We ran r²SCAN on the (131) surface of orthorhombic MnCoB3 (manganese cobalt boride) [Cmcm] and found that its r2SCAN-calculated oxygen adsorption energy ΔE_O is -0.877 eV.
When tetragonal Ba3CoO5 (barium cobalt oxide) [I4/mcm] is calculated with r2SCAN+U, the theoretical E_g is 0.98 eV.
When chalcopyrite CuGaSe2 [I-42d] is calculated with DD-r2SCANH with spin-orbit coupling, the theoretical E_g is 1.18 eV. In the lab, it shows a band gap of 1.68 eV (chalcopyrite).
We ran r²SCAN on Al12Pb [I4/mmm] and found that its density is 3.83 g cm⁻³, its signed distance to the hull of all other phases (positive above) is 127 meV per atom, its crystal binding energy relative to isolated atoms is 3.41 eV/atom and its D(E_F) is 0.37 per eV per atom.
When In replacing Si in monoclinic Ag2HgSiTe2Se2 [C2] is calculated with r2SCAN+rVV10, against HSE06's band edges, the energy of the defect's acceptor level (E_VBM = 0) is 0.03 eV and the deepest defect level measured from the nearest band edge is 0.03 eV.
We ran r²SCAN on an isolated Ni impurity in rhombohedral MnFe3Si4 (manganese iron silicide) [R3] and found that its heat of solution of nickel on the iron sublattice is -0.68 eV, its solution energy of Ni on the Fe site at saturation is 0.10 eV and its relaxation volume of Ni on the Fe site is -0.8 Å³.
When the (101) orthorhombic intermetallic Sr2Pd surface [Pnma] is calculated with r²SCAN, the surface energy σ is 0.40 J m-2.
When SrRh4Bi12 [Im-3] is calculated with r2SCAN+rVV10, the cell volume per atom is 27.2 Å³ per atom.
We ran r²SCAN on YMgAu [P-62m] and found that its magnetic moment is 0.00 μB/atom.
We ran the study of a defect (r2SCAN, against HSE06's band edges) on Mn at an interstitial site in cubic ordered Sr0.75Ca0.25O [Pm-3m] and found that its defect formation energy at mid-gap under the most favorable growth conditions is 2.37 eV and its energy to form the interstitial from its elemental reservoir at a mid-gap Fermi level is 2.37 eV.
When CsCl-type YIr is calculated with r²SCAN (remark: the magnetic order is undecided), the maximum local magnetic moment is 0.22 μ_B, the net magnetization is 0.00 T, the modulus of the electron spin polarization P(E_F) is 0.00 % and the E(lowest non-FM order) − E(FM) is -3 meV per magnetic atom.
We ran r2SCAN+rVV10 on hexagonal intermetallic LaGa2 [P6/mmm] and found that its ΔH_f is -0.82 eV/atom. As measured, it has a formation enthalpy of -207.6 kJ/mol (298 K, direct synthesis calorimetry).
When Zn2SiTe4 [I-42m] is calculated with G0W0 from r2SCAN, the one-shot GW band gap is 2.33 eV.
When the (001) monoclinic TlBiP2S6 surface [P21] is calculated with r2SCAN+rVV10, the surface energy σ is 0.28 J m-2.
We ran r²SCAN on tetragonal Sc4Mn4Si7 (scandium manganese silicide) [I4/mmm] and found that its cell volume per atom is 14.9 Å³ per atom.
We ran GGA-PBEsol on tetragonal Ti4FeSb2 (titanium iron antimonide) [I4/mcm] and found that its density is 6.52 g cm⁻³, its signed distance to the hull of all other phases (positive above) is 35 meV per atom and its D(E_F) is 0.93 per eV per atom.
When Ba7FeNb4V4O24 [C2] is calculated with HSE, the maximum local magnetic moment is 3.40 μ_B, the net magnetization is 0.00 T and the E(lowest non-FM order) − E(FM) is -18 meV per magnetic atom.
We ran HSE on tetragonal Zn2HfO4 (zinc hafnium oxide) [P4122] and found that its theoretical lowest direct bandgap is 4.59 eV, its density is 7.50 g cm⁻³ and its signed distance to the hull of all other phases (positive above) is 74 meV per atom.
When the (10-10) surface of Sc2InTe [P63/mmc] is calculated with r2SCAN+rVV10, the electron work function is 3.47 eV.
We ran r²SCAN on triclinic VMo12Si23 (vanadium molybdenum silicide) [P1] and found that its K_0 is 219 GPa.
When the (10-11) surface of rhombohedral Sr4ZrO6 (strontium zirconium oxide) [R-3c] is calculated with r²SCAN, the surface energy σ is 1.00 J m-2.
We ran r²SCAN on MnGaB [Cmmm] and found that its ΔH_f is -0.23 eV/atom.
We ran r²SCAN on tetragonal ordered Cu3Ta0.5Nb0.5Te4 [P-4m2] and found that its r2SCAN high-frequency relative permittivity is 9.15.
When infinite-layer CaCuO2 is calculated with r2SCANh, the cell volume per atom is 11.6 Å³ per atom.
When ZrNbO4F [P2221] is calculated with r2SCAN+rVV10, averaged at 300 K, the mean hole effective mass m_h* is 2.04 mₑ.
When m-LaVO4 is calculated with r2SCAN+rVV10, the cell volume per atom is 13.8 Å³ per atom. Experiment gives LaVO4 (P21/c) a volume of 13.90 Å³/atom (293 K, diffraction).
When P replacing O in rhombohedral Ag2Zn(CO3)2 [R-3] is calculated with r2SCAN, against HSE06's band edges, the donor ionization energy is 1.70 eV, the energy of the defect's acceptor level (E_VBM = 0) is 2.22 eV and the deepest defect level measured from the nearest band edge is 1.43 eV.
When He at an interstitial site in rhombohedral GdScO2 (gadolinium scandium oxide) [R-3m] is calculated with r²SCAN (remark: in a cell of 24 atoms), the binding energy for single-He insertion is -1.35 eV and the ΔV on adding one He atom is 4.1 Å³.
When monoclinic Sb3S2 [C2/m] is calculated with r2SCAN+D4, the cell volume per atom is 27.2 Å³ per atom.
We ran r²SCAN on Cs2HgTe [Fm-3m] and found that its magnetic moment is 0.00 μB/atom.
We ran r2SCAN+rVV10 on the (130) orthorhombic Au2SnTeS2 surface [Imm2] (remark: perhaps lowered by a distortion) and found that its surface energy σ is 0.30 J m-2.
When monoclinic Ti4C3 (titanium carbide) [C2/m] is calculated with r2SCAN+rVV10, the density is 4.71 g cm⁻³, the signed distance to the hull of all other phases (positive above) is 115 meV per atom, the crystal binding energy relative to isolated atoms is 6.97 eV/atom and the D(E_F) is 0.36 per eV per atom.